{"compound": "2H-CuGaO2", "system": "+1.6% biaxial strain in the (0001) plane", "experimental value": "unstrained CuGaO2 (R-3m): volume = 11.32 Å³/atom (diffraction)", "method": "DFT-PBE", "volume [Å³/atom]": 12}
{"compound": "Zn2SnGeN4", "space_group": "Pc", "system": "+2% uniaxial strain along [100]", "method": "HSE06@PBE", "calculated band gap [eV]": 1.9}
{"compound": "Cu", "space_group": "Fm-3m", "method": "PBE+D3(BJ)", "density of states within about 0.2 eV of the Fermi level [states/eV per atom]": 0.294, "mean Fermi velocity [10⁵ m/s]": 11.04}
{"compound": "B1 MgSe", "method": "r2SCAN+D3(BJ)-ATM", "remark": "without LO-TO splitting", "top optical phonon [cm-1]": 192}
{"compound": "TiSiO4", "space_group": "C2, #5", "system": "at 12 GPa", "method": "rigid-ion Morse (force field)", "volume [Å³/atom]": 13}
{"compound": "Pb7C3Ge4", "space_group": "R3m, #160", "method": "DFT-PBE", "density [g/cm³]": 7.787, "mean distance to the nearest neighbour [Å]": 2.522, "lattice constant a [Å]": 4.203, "lattice constant c [Å]": 74.31, "mean distance from the Pb site to its first shell of neighbours [Å]": 2.608}
{"compound": "Mg3GeO4", "space_group": "Cm, #8", "method": "rev-vdW-DF2", "remark": "doubtful", "hole mass (harmonic mean over directions) [m_e]": 2.146}
{"compound": "Cd3SeTe2", "space_group": "P-3m1", "system": "at 4.5 GPa", "method": "DFT-PBEsol", "volume [Å³/atom]": 24}
{"compound": "In2AlP3", "space_group": "P3m1, #156", "method": "DFT-r2SCAN", "calculated band gap [eV]": 1.7}
{"compound": "LiBaBi", "space_group": "P-62m", "system": "+2% uniaxial strain along [0001], other dimensions held", "method": "HSE06@PBE", "calculated smallest direct gap [eV]": 1.087}
{"compound": "TiSi3O8", "space_group": "P3, #143", "method": "SevenNet-l3i5 (machine-learned potential)", "volume [Å³/atom]": 18}
{"compound": "ReP2", "space_group": "P63/mmc, #194", "method": "PET-OMat-S (machine-learned potential)", "energy of formation [eV/atom]": 0.2}
{"compound": "MgY2S4", "space_group": "Fd-3m", "system": "on the lattice of MgSc2S4", "method": "DFT-PBEsol", "mean electronic relative permittivity": 6.102, "long-wavelength refractive index (mean over directions)": 2.470, "birefringence (extraordinary less ordinary index)": 0.000}
{"compound": "Ge2Si5C5", "space_group": "Cm, #8", "system": "at 4.5 GPa", "method": "DFT-r2SCAN", "density of states within about 0.4 eV of the Fermi level [states/eV per atom]": 0.111}
{"compound": "AsGa2AlSb4", "space_group": "P-4m2", "method": "DFT-PBEsol", "density of states at the Fermi level [states/eV per atom]": 0.153}
{"compound": "MgHgZn3S5", "space_group": "R3m, #160", "method": "PET-MAD-S 1.6 (machine-learned potential)", "remark": "without LO-TO splitting", "top optical phonon [cm-1]": 394}
{"compound": "ST12 Ge", "system": "+2.4% uniaxial strain along [110]", "method": "GFN1-xTB (tight binding)", "calculated band gap [eV]": 0.4}
{"compound": "NaCl-type ScS", "method": "DFT-PBEsol", "density of states within about 0.2 eV of the Fermi level [states/eV per atom]": 0.508, "mean Fermi velocity [10⁵ m/s]": 7.530}
{"compound": "Ag3Bi", "space_group": "Pm-3m, #221", "method": "WC", "bulk modulus [GPa]": 92}
{"compound": "β-Sn3N4", "method": "DFT-r2SCAN", "lowest optical phonon at the zone centre (negative if imaginary) [cm⁻¹]": 61.92}
{"compound": "BaTi2HfO6", "space_group": "P4/mmm", "system": "at 4 GPa", "method": "DFT-r2SCAN", "change in volume [%]": -1.975}
{"compound": "Zn2NBr", "system": "sheet, -2% biaxial strain in its plane", "method": "DFT (LDA)", "lowest optical phonon at the zone centre (negative if imaginary) [cm⁻¹]": 71.36}
{"compound": "PtH4", "space_group": "I41md, #109", "system": "+2% biaxial strain in the (001) plane", "method": "PET-OMAD-S (machine-learned potential)", "lowest optical phonon at the zone centre (negative if imaginary) [cm⁻¹]": -79.31}
{"compound": "WReS3Se", "system": "sheet", "method": "DFT-PBE", "density of states within about 0.2 eV of the Fermi level [states/eV per atom]": 0.528}
{"compound": "1T-VTe2", "space_group": "P-3m1", "system": "+3% uniaxial strain along [0001]", "method": "r2SCAN+rVV10", "net moment [μB/atom]": 0.4}
{"compound": "TiMo2ReS8", "space_group": "P3m1, #156", "system": "+3% biaxial strain in the (0001) plane", "method": "WC", "largest spin moment on one atom [μB]": 0.001}
{"compound": "BaSrHfSnO6", "space_group": "Pmmm, #47", "system": "+0.8% uniaxial strain along [010]", "method": "DFT (LDA)", "calculated smallest direct gap [eV]": 3.304}
{"compound": "ZrTiO4", "space_group": "C2/m", "experimental value": "ZrTiO4 (alloy, Pbcn): band gap = 3.65 eV (diffuse reflectance at room temperature)", "method": "DFT (LDA)", "calculated band gap [eV]": 2.6}
{"compound": "Pb7S4Se3", "space_group": "R-3m, #166", "system": "-3% uniaxial strain along [11-20], other dimensions held", "method": "SevenNet-0 (machine-learned potential)", "energy relative to the unstrained cell [meV/atom]": 6.187, "uniaxial stress, positive in tension [GPa]": -2.393}
{"compound": "GeSi4C5", "space_group": "R3m", "method": "r2SCAN+rVV10", "remark": "doubtful: it includes the strain energy of another functional's geometry", "energy of formation [eV/atom]": 0.4}
{"compound": "H", "space_group": "Cmce", "experimental value": "H2 (solid, P63/mmc): band gap = 15.0 eV (solid molecular hydrogen)", "method": "DFT (LDA)", "calculated smallest direct gap [eV]": 8.206}
{"compound": "lonsdaleite Si", "experimental value": "a = 3.8, c = 6.28 Å (Si(IV), hexagonal hP4, 293 K, metastable phase); Si (diamond, Fd-3m): density = 2328 kg/m³ (298 K)", "method": "DFT (LDA)", "lattice constant a [Å]": 3.810, "lattice constant c [Å]": 6.302, "density [g/cm³]": 2.355, "mean distance to the nearest neighbour [Å]": 2.339}